DFT results

We ran r2SCAN on Sr2FeSbO6 (I4/m) and found that its E_form is -2.39 eV atom⁻¹.

We ran r2SCAN on YTa3N4 (P63/mmc) and found that its volume per atom is 11.4 Å3/atom.

When Pd3Sb (Fm-3m) (compare: mixture) is calculated with RPBE against the same mixture, the RPBE energy relative to the mixture of competing phases is 59 meV atom⁻¹.

When Re4Cu3C (P-6m2) is calculated with r2SCAN, the shear modulus is 112 GPa and the Young's modulus is 293 GPa.

We ran PBE on TaNi3 (I4/mmm) and found that its volume per atom is 12.4 Å3/atom. Experimentally, TaNi3 (Pmmn) has a volume of 12.34 Å³/atom (diffraction).

When Rb4N5(N3)I2 (Pmm2) is calculated with HSE06, the calculated direct gap E_g^dir is 4.92 eV.

When ZrSbSe2 (P-3m1) is calculated with HSE06, the calculated band gap is 0.00 eV.

We ran r2SCAN on SrEuRh4As4 (P4/mmm) and found that its bulk modulus K is 87 GPa.

We ran r2SCAN on MgFeGe (Pnma) and found that its E_form is -0.10 eV atom⁻¹.

We ran r²SCAN+D4 on PtIBr (P21/c) and found that its volume per atom is 30.5 Å3/atom.

When MgIn2Te4 (I-4) is calculated with r2SCAN, the ion-clamped dielectric constant (r²SCAN) is 7.55.

We ran r²SCAN+rVV10 on Hf4HgF2 (P-3m1) and found that its E_form is -1.44 eV atom⁻¹.